DFT results

PBEsol run on ordered In0.5Al0.5P0.5As0.5 (space group #160), -1.5% biaxial strain in the (0001) plane, other dimensions held (remark: without LO-TO splitting) finished: top zone-centre optical mode = 398 cm^-1
PBEsol run on N2SZr2 (space group #194) finished: cell length a = 3.593 angstrom, cell length c = 12.71 angstrom, mass density = 5.667 g cm⁻³, average distance from each atom to its closest neighbor = 2.255 angstrom, distance from sulfur to the closest atom in its first coordination shell = 2.794 angstrom, longest S–X distance (X = first-shell neighbor) = 3.105 angstrom; vs experiment: a = 3.602, c = 12.817 Å (powder, diffraction)
r²SCAN+D3(BJ) run on gallium arsenide, +6.75% shear strain between [110] and [001] finished: calculated smallest direct gap = 0.718 eV; vs experiment: unstrained GaAs (F-43m): band gap = 1.42 eV (298 K, direct)
PBE run on NbO8Ti3 (space group #12), +2.4% biaxial strain in the (001) plane finished: volume per atom = 11.3 Å³ per atom